Calculated properties

Q: What does HSE06@PBE give for GeSi2N4 (R3m) (+1.2% uniaxial strain along [1-100])?
A: The theoretical band gap E<sub>g</sub> is 3.64 eV.

Q: What does PBE+D3(BJ) give for AlB<sub>5</sub>GaInN<sub>8</sub> (Pm) ((001)-plane biaxial strain: -2.25%, cell clamped out of plane)?
A: The theoretical band gap E<sub>g</sub> is 2.87 eV.

Q: What does DFT (LDA) give for Ga<sub>2</sub>SeTe (P-3m1)?
A: The theoretical band gap E<sub>g</sub> is 0.21 eV.
Experiment gives GaTe0.5Se0.5 (alloy, monoclinic, C2/m) a band gap of 1.8 eV (nanostructure, photoluminescence).

Q: What does PBE+D3(BJ) give for Pt<sub>4</sub>SSe<sub>4</sub>Te<sub>3</sub> (Cm) (biaxially strained by +1.2% in the (001) plane)?
A: The theoretical band gap E<sub>g</sub> is 0.00 eV.

Task: estimate the LDA (VWN) result for B20 CoSi (biaxially strained by +2.4% in the (001) plane).
Answer: theoretical band gap E<sub>g</sub> 0.00 eV

Task: estimate the hybrid DFT (HSE06) result for BiGa<sub>3</sub>P<sub>2</sub> (I-4m2).
Answer: theoretical band gap E<sub>g</sub> 0.22 eV

Q: What does hybrid DFT (HSE06) give for alpha-cristobalite GeO<sub>2</sub> (P4<sub>1</sub>2<sub>1</sub>2)?
A: The theoretical band gap E<sub>g</sub> is 5.33 eV.
In experiments on GeO2 (rutile, P42/mnm), the band gap is 4.6 eV (single crystal, spectroscopic ellipsometry).

Q: What does GW (G0W0 from PBE) give for FeSeTe (Pmn2<sub>1</sub>) (biaxially strained by +2% in the (001) plane)?
A: The theoretical band gap E<sub>g</sub> is 0.47 eV.

Task: estimate the DFT (PBE) result for C<sub>4</sub>Ge<sub>4</sub>PbSi<sub>7</sub> (P3m1).
Answer: theoretical band gap E<sub>g</sub> 0.00 eV

Q: What does hybrid DFT (HSE06) give for Al<sub>2</sub>NP (P-6m2)?
A: The theoretical band gap E<sub>g</sub> is 1.26 eV.

Q: What does GW (G0W0 from PBE) give for zinc-blende AgBr?
A: The theoretical band gap E<sub>g</sub> is 2.41 eV.
Experiment gives AgBr (phase not stated) a band gap of 2.7 eV (single crystal, 4.2 K, indirect).

Task: estimate the DFT (PBE) result for Zr3Nb2Al3 (P63/mcm).
Answer: theoretical band gap E<sub>g</sub> 0.00 eV

Q: What does DFT (PBE) give for N<sub>6</sub>Nb<sub>5</sub>Ta (P-6m2) ((0001)-plane biaxial strain: +2.4%, cell clamped out of plane)?
A: The theoretical band gap E<sub>g</sub> is 0.00 eV.

Task: estimate the DFT (PBEsol) result for a 2D form of Sb<sub>2</sub>Te<sub>3</sub> (biaxial in-plane strain ε = +6%).
Answer: theoretical band gap E<sub>g</sub> 0.15 eV

Task: estimate the DFT (LDA) result for Mo<sub>2</sub>SeTe<sub>3</sub> (P3m1).
Answer: theoretical band gap E<sub>g</sub> 0.38 eV

Q: What does HSE03 give for O<sub>6</sub>Si<sub>2</sub>Sn (C222)?
A: The theoretical band gap E<sub>g</sub> is 4.87 eV.